Calculated properties

At the PBEsol level, As2 Bi2 Hf3 Zr1 (No. 156) shows a volume per atom of 22.0 A^3/atom.
At the PET-OMat-S (machine-learned potential) level, Cr3 Cs1 Rb2 Se6 (No. 8) shows a polycrystalline shear wave velocity of 2.196 km/s and an elastic-constant Debye temperature T_D of 245.6 K.
According to HISS, the Pb_As defect in As1 La4 S2 Sn1 (No. 10) (1 in 4) has an electronic density of states near the Fermi level (within about 0.4 eV) of 0.233 states/eV per atom.
At the rVV10 level, a neutral O interstitial in Nb2W2S7Te (P3m1) (36-atom cell, from the pure elements) (remark: doubtful: the cells may differ in a second way, such as a distortion that only some of them made, so their differences needn't come from the stated change) shows an E_form of -2.76 eV.
At the r2SCANh+SOC level, Se substituting for S (site 2 of 4) in HgZn2S2Te (P3m1) (25% Se) (remark: doubtful: the k-mesh, or the interpolation on it, may be too coarse) shows a calculated largest spacing between adjacent energy levels near the Fermi level of 0.264 eV and a calculated highest occupied to lowest unoccupied eigenvalue gap of 0.264 eV.
According to HSE06, the Cl1 Eu1 F1 (100) surface (No. 129) (4.0 Å film) has an electron affinity χ of 1.86 eV.
According to HSE06@PBE, the S_Se defect (site 1 of 3) in ordered MoSe0.75Te1.25 (No. 6) (1 in 6) has a calculated largest spacing between adjacent energy levels near the Fermi level of 0.927 eV and a calculated highest occupied to lowest unoccupied eigenvalue gap of 0.927 eV.
According to PET-OMat-S (machine-learned potential), the (0001) surface of Fe3Pt (R-3m) (3.4 Å film) has an E_surf of 2.08 J/m2.
According to r2SCAN+SOC, the Sb_Se defect in Cr1 I1 Se1 (No. 11) (1 in 8) has a total magnetic moment per cell of 23.07 Bohr magnetons, a largest atomic spin magnetic moment of 3.228 Bohr magnetons and a highest atom-resolved orbital moment m_L in absolute value of 0.015 Bohr magnetons.
At the BEEF-vdW level, the Ta5 W2 (0001) surface (No. 166) (6.5 Å film) (remark: doubtful: it includes the strain energy of another functional's geometry) shows an E_surf of 3.45 J/m2.
According to rev-vdW-DF2, an atomically thin sheet of rhombohedral CrCl3 (1 layer) has an electron affinity χ of 4.99 eV.
At the MVS level, L12 CrPt3 (Pm-3m) shows an electronic density of states near the Fermi level (within about 0.2 eV) of 1.263 states/eV per atom, a mean magnitude of the group velocity on the Fermi surface of 3.395 10⁵ m/s, an electron spin polarization in an energy window around E_F of 47.33 % and a largest atomic spin magnetic moment of 3.271 Bohr magnetons. Experiment gives it an ordered moment of 2.88 μB (for Cr, polarized neutron diffraction).